Calculated properties

Compound, Space group, Case, Method, Remark, Result, experimental value
NbMn (010), Cmmm, 11.1 Å thick layer, PBEsol, -, "near-Fermi-level density of states (DOS, window half-width ≈ 0.2 eV) 1.096 states/eV per atom; spin polarization P close to the Fermi level 14.89 %; maximum local spin moment 1.551 μ_B", -
SrBi2O6 (11-20), P-31m, 5.6 Å thick layer, PBEsol, -, valence band maximum below the vacuum level 7.11 eV, -
TiMoN, I41md, "(110) surface, 4.4 Å film", r2SCAN, -, calculated Eg 0.00 eV, -
WMoTe2Se2, Pm, -, optB88-vdW, doubtful, CBM effective mass 0.55 m0, -
Ta2O5 (010), Pmmn, 19.7 Å thick layer, HSE06@PBE, -, calculated Eg 2.90 eV, bulk Ta2O5 (phase not stated): band gap = 3.9 eV
Au2InSb (010), P21/m, 8.6 Å thick layer, r2SCAN+SOC, -, vacuum work function 4.30 eV, -
rhombohedral graphite (C), -, "2D form, 3-layer-thick film", rev-vdW-DF2, doubtful, vacuum work function 4.46 eV, "C (graphene): work function = 4.5 eV (monolayer, neutral graphene)"
CoAl (001), C2/m, 3.9 Å thick layer, PBEsol, doubtful, magnetic moment 0.20 μB per atom, -
GaBAsSb, R3m, "neutral Ga interstitial, 28-atom cell", PBE, -, calculated maximum gap around the Fermi energy 0.553 eV; calculated energy separation between the highest filled and lowest empty states 0.000 eV, -
Ag2CuSn (010), P21/m, 4.6 Å thick layer, PBEsol, -, E_surf 0.87 J/m^2, -
HfZrTi4N6, C2/m, -, MACE-MPA-0 (machine-learned potential), -, formation energy per atom -1.74 eV/atom, -
KAuCl4 (100), I4/mcm, 10.6 Å thick layer, HSE06@PBE, -, calculated smallest valence-to-conduction band gap at the same k-point 2.927 eV, -
CdHgS2 (100), Pca21, 10.8 Å thick layer, PBEsol, -, valence band maximum below the vacuum level 5.72 eV, -
WZ AlAs (10-10), -, 7.0 Å thick layer, PET-MAD-S 1.6 (machine-learned potential), -, E_surf 0.73 J/m^2, -
K2PdCl4, P4/mmm, -, PBEsol, -, a-axis lattice constant 6.985 angstrom; lattice parameter c 4.093 angstrom; mass per unit volume 2.714 g/cm^3; mean NN distance 2.555 angstrom; ⟨dNN⟩ for Cl 2.292 angstrom, "a = 7.075, c = 4.112 Å (X-ray diffraction), density = 2.67 g/cm³ (flotation)"
TiVC2, R-3m, -, PBE, -, "near-Fermi-level density of states (DOS, window half-width ≈ 0.4 eV) 0.402 states/eV per atom", -